1. iron digermanide (FeGe2) in #69, -2% (001) biaxial strain: CHGNet 0.3.0 (machine-learned potential) energy relative to the unstrained cell 2.973 meV/atom, mean in-plane stress, positive in tension -1.369 GPa
2. L12 PtNi3 in #221: PBEsol net magnetic moment 0.62 μB/atom; vs experimental value: saturation moment per atom = 0.38 μB (Cu3Au type (L1_2), ordered, annealed, ordered; extrapolated to 0 K)
3. Cr3Re in #123: LDA theoretical band gap 0.00 eV
4. Pb2SeTe in P3m1: WC theoretical band gap 0.79 eV; vs experimental value: PbSe0.5Te0.5 (alloy, Fm-3m): band gap = 0.3 eV (300 K, optical gap)
5. CuMnO2F2 in #14: r2SCAN largest spin moment on one atom 3.020 μB
6. TiMoCoAu in P4mm: PBEsol theoretical band gap 0.00 eV
7. zinc-blende cadmium telluride, -0.8% uniaxial deformation along [001]: Stillinger-Weber (force field) (remark: without LO-TO splitting) highest zone-center phonon frequency 171 cm-1; vs experimental value: unstrained CdTe (F-43m): highest zone-centre phonon = 141 cm⁻¹ (Raman scattering)
8. cubic BaSnO3 in Pm-3m, +2% biaxial strain in the (111) plane: r2SCAN+D3(BJ) energy relative to the unstrained cell 11.31 meV/atom, mean in-plane stress, positive in tension 6.478 GPa
9. PdNi3Ge2Si2 in #6, -2% uniaxial deformation along [100]: PBE density of states within about 0.2 eV of the Fermi level 0.309 states/eV per atom, energy relative to the unstrained cell 3.071 meV/atom, uniaxial stress, positive in tension -3.356 GPa
10. pyrite-type zinc diselenide: PBE+D4 theoretical smallest direct gap 0.852 eV
11. α-zirconium monosilicide in #62, +1.5% (010) biaxial strain, out-of-plane dimension fixed: PET-OMAD-S (machine-learned potential) energy relative to the unstrained cell 7.279 meV/atom, mean in-plane stress, positive in tension 4.355 GPa
12. Cd6ZnSTe6 in #8, -0.5% (100) biaxial strain: PBE mean electron effective mass 0.07 m_e
13. Y2Sc3Al2N7 in R3m, +1% biaxial strain in the (0001) plane: PBEsol energy relative to the unstrained cell 3.034 meV/atom, mean in-plane stress, positive in tension 4.449 GPa
14. InPtZn in Imma: PBEsol volume 16.8 Å³/atom
15. TiNbNi2Si4 in #10: PBEsol (remark: doubtful: it includes the strain energy of another functional's geometry) formation energy -0.52 eV/atom
16. Fe6PtNi in P4/mmm: EAM (force field) (remark: doubtful: it relaxed to a cell whose proportions differ from the given one's by over 8%; without LO-TO splitting) highest zone-center phonon frequency 321 cm-1